Computed values

Q: What does HSEsol give for an atomically thin sheet of S4 Sn1 Ti1 (ε_biax = +4.8% in plane)?
A: The VBM depth below vacuum is 7.17 eV.

Q: What does PBE give for O3 Se3 Sr2 Ti2 (space group Cmmm, orthorhombic) (at a pressure of 1.5 GPa)?
A: The average volume per atom is 18.4 Å³ per atom.

Q: What does PBEsol give for an atomically thin sheet of S1 Se1 W1 (ε_biax = +0.8% in plane) (remark: doubtful)?
A: The VBM depth below vacuum is 5.30 eV.

Q: What does LDA (VWN) give for NiSbTe4 (space group P2/m) (+1.6% biaxial strain in the (010) plane)?
A: The electronic DOS in a window of about ±0.2 eV centered on the Fermi energy is 0.594 states/eV per atom.

Q: What does rev-vdW-DF2 give for Mg1 O2 Sn1 (space group Imma, orthorhombic) ((001) in-plane biaxial strain of +3%)?
A: The calculated min. direct gap is 1.663 eV.

Q: What does vdW-DF give for Au1 Co1 Si4 (space group R3̄m, rhombohedral) ((101̄0) in-plane biaxial strain of -0.8%)?
A: The electronic DOS in a window of about ±0.2 eV centered on the Fermi energy is 0.336 states/eV per atom.

Q: What does PBEsol give for ordered Hg₀.₇₅Zn₀.₂₅Se (space group P3m1, trigonal)?
A: The calculated band gap is 0.00 eV.

Task: estimate the PBE result for Co3 N1 Pb1 (space group Pm3̄m, cubic) (remark: doubtful).
Answer: formation energy from the elements 0.28 eV/atom

Task: estimate the SevenNet-l3i5 (machine-learned potential) result for InGaNAs (space group P3m1).
Answer: compression modulus 66 GPa

Task: estimate the rev-vdW-DF2 result for B3 Ga2 In1 P6 (space group P3m1, trigonal).
Answer: formation energy from the elements 0.17 eV/atom

Measurements on unstrained Ta2O5 (Pmmm) find a volume of 12.73 Å³/atom (diffraction).
Task: estimate the PET-OMat-S (machine-learned potential) result for Ta₂O₅ (ditantalum pentoxide) (space group Pmm2, orthorhombic) ((001) in-plane biaxial strain of +1%).
Answer: average volume per atom 13.0 Å³ per atom

Q: What does PET-OMat-S (machine-learned potential) give for YCrO3 (space group R-3c) (-1.5% biaxial strain in the (0001) plane, other dimensions held)?
A: The strain energy is 8.633 meV atom⁻¹ and the average in-plane normal stress (+ tensile, − compressive) is -7.675 GPa.